DFT results

formula, space group, case, observed, functional, remark, result
rhombohedral ZnCdAsI, "R3m, No. 160", -3% (0001) biaxial strain, -, LDA, without LO-TO splitting, ω_max(Γ) 279 cm^-1
monoclinic Ag₂Co₂MnMg, "P2₁/m, No. 11", -, -, PBEsol, -, net magnetic moment μ 0.8 μ_B/atom
trigonal Te, "P3₁21, No. 152", -3% (0001) biaxial strain, "unstrained Te (crystalline tellurium, P3121): highest zone-centre phonon 142 cm⁻¹ (Raman scattering)", LDA, without LO-TO splitting, ω_max(Γ) 122 cm^-1
Hf₃SSe₅, -, 2D slab, -, HSE06, -, calculated VBM–CBM gap 1.2 eV
Na2AgInF6, Fm-3m, -, -, PBEsol, -, lowest zone-centre optic mode frequency (negative when imaginary) -131.9 cm^-1; ne − no 0.000
LaBiAl2O6, R32, +0.75% biaxial strain in the (0001) plane, -, PBE, -, me* 0.33 mₑ
KTiSSe, Pmm2, -, -, PBEsol, -, density of electronic states g(E) within roughly 0.2 eV on either side of the Fermi level 0.663 states/eV per atom; mean magnitude of the group velocity on the Fermi surface 1.290 10⁵ m/s; spin polarization near the Fermi level 78.19 %; maximum local spin moment 0.695 μ_B
MgZnO2, Pm, +1% biaxial strain in the (010) plane, -, PBE, -, longest Zn bond length in the first coordination shell 2.035 Å; lattice strain perpendicular to the (010) planes -0.950 %